NdTbGaAlO6 [P-1] by DFT (r2SCAN) (remark: without LO-TO splitting) → highest phonon wavenumber at q = 0 (without LO–TO splitting) 721 cm-1
double perovskite La2MgZrO6 by DFT (r2SCAN) (remark: without LO-TO splitting) → highest phonon wavenumber at q = 0 (without LO–TO splitting) 680 cm-1
Ca3WO6 [R3] by r2SCAN+U (remark: without LO-TO splitting) → highest phonon wavenumber at q = 0 (without LO–TO splitting) 807 cm-1; vs experiment: Ca3WO6 (P21/c): highest zone-centre phonon = 810 cm⁻¹ (polycrystal, Raman)
Sc2TiO5 [Cmcm] by hybrid DFT (HSE06) (remark: without LO-TO splitting) → highest phonon wavenumber at q = 0 (without LO–TO splitting) 793 cm-1
Ba2V2O7 [P-1] by hybrid DFT (HSE06) (remark: without LO-TO splitting) → highest phonon wavenumber at q = 0 (without LO–TO splitting) 961 cm-1
ordered Ba0.8Sr0.2O [I4/m] by PBE0 (remark: without LO-TO splitting) → highest phonon wavenumber at q = 0 (without LO–TO splitting) 311 cm-1
Ca2DyNbO6 [Pc] by DFT (r2SCAN) (remark: without LO-TO splitting) → highest phonon wavenumber at q = 0 (without LO–TO splitting) 739 cm-1
Ca2HfZrO6 [P2_1/c] by DFT (r2SCAN) (remark: without LO-TO splitting) → highest phonon wavenumber at q = 0 (without LO–TO splitting) 783 cm-1
Y3BiO6 [R-3] by DFT (r2SCAN) (remark: without LO-TO splitting) → highest phonon wavenumber at q = 0 (without LO–TO splitting) 610 cm-1
Ba3Ag2Sc2O5Te2 [I4/mmm] by DFT (r2SCAN) (remark: without LO-TO splitting) → highest phonon wavenumber at q = 0 (without LO–TO splitting) 737 cm-1
monoclinic NiWO4 by r2SCAN+U (remark: without LO-TO splitting) → highest phonon wavenumber at q = 0 (without LO–TO splitting) 893 cm-1; vs experiment: highest zone-centre phonon = 892 cm⁻¹ (monoclinic wolframite, single crystal, 300 K, polarized Raman scattering)
calcium ferrite-type MgAl2O4 [Pnma] by hybrid DFT (HSE06) (remark: without LO-TO splitting) → highest phonon wavenumber at q = 0 (without LO–TO splitting) 865 cm-1; vs experiment: MgAl2O4 (cubic spinel, Fd-3m): highest zone-centre phonon = 768 cm⁻¹ (single crystal, confocal Raman)
rock-salt BaO [Fm-3m] by DFT (r2SCAN) (remark: without LO-TO splitting) → highest phonon wavenumber at q = 0 (without LO–TO splitting) 103 cm-1; vs experiment: highest zone-centre phonon = 146 cm⁻¹ (infrared TO mode)
Lu2Si2O7 [Fd-3m] by DFT (r2SCAN) (remark: without LO-TO splitting) → highest phonon wavenumber at q = 0 (without LO–TO splitting) 802 cm-1
SrHf(BO3)2 [R-3] by hybrid DFT (HSE06) (remark: without LO-TO splitting) → highest phonon wavenumber at q = 0 (without LO–TO splitting) 1273 cm-1
Ca2ErTaO6 [Pc] by DFT (r2SCAN) (remark: without LO-TO splitting) → highest phonon wavenumber at q = 0 (without LO–TO splitting) 757 cm-1